compound; symmetry; case; observed; method; remark; calculated band gap [eV]
In2Ga5P7; R3m; -; -; GGA-PBEsol; -; 0.94
GeSi7; P-43m, no. 215; +1% strain applied along the [111] axis; -; HSE06@PBE; -; 0.94
Hf4Se10Zr; P-3m1, no. 164; -; -; PBE+D3(BJ); -; 0.18
lithium bromide; P63/mmc, no. 194; -3% biaxial strain in (10-10), no Poisson relaxation; unstrained LiBr (Fm-3m): band gap = 7.6 eV; GW (G0W0 from PBE); -; 7.23
PbS2Sn; Pmc21, no. 26; -; PbS2Sn (Pnma): optical gap = 1.05 eV; LDA; -; 0.78
Al2SSe; -; freestanding sheet, +1% in-plane biaxial strain; -; GGA-PBEsol; -; 1.89
CuAu-I ordered As2GaIn; P-4m2, no. 115; -; Ga0.5In0.5As (alloy, F-43m): band gap = 0.75 eV; r²SCAN; doubtful: so small a gap may close between the k-points; 0.04
ScAlTe2H2; Pmm2; -; -; vdW-DF-cx; -; 0.00
O8Ta2TiY; C2, no. 5; -; -; HSE03; -; 2.40
S3SeSn2; Cm, no. 8; Cm chemical order, 42% hetero-pairs; -; HSE06@PBE; -; 1.47
Ba4NaOSb3; I4/mcm, no. 140; -; -; GGA-PBEsol; -; 0.57
Sb2Ti3W3; R32, no. 155; -; -; GGA-PBE; -; 0.00
BaHfO9Si3; P-6c2, no. 188; -; -; HSE06@PBE; -; 6.53
AlIn3N4; P3m1, no. 156; -; -; GGA-PBEsol; -; 0.22
Al3Ga2PSb4; R3m, no. 160; -; -; PBEsol+D3(BJ); -; 0.00
C2Cd2Co3Ni3; P4mm, no. 99; +1% equibiaxial strain in (110); -; GGA-PBE; -; 0.00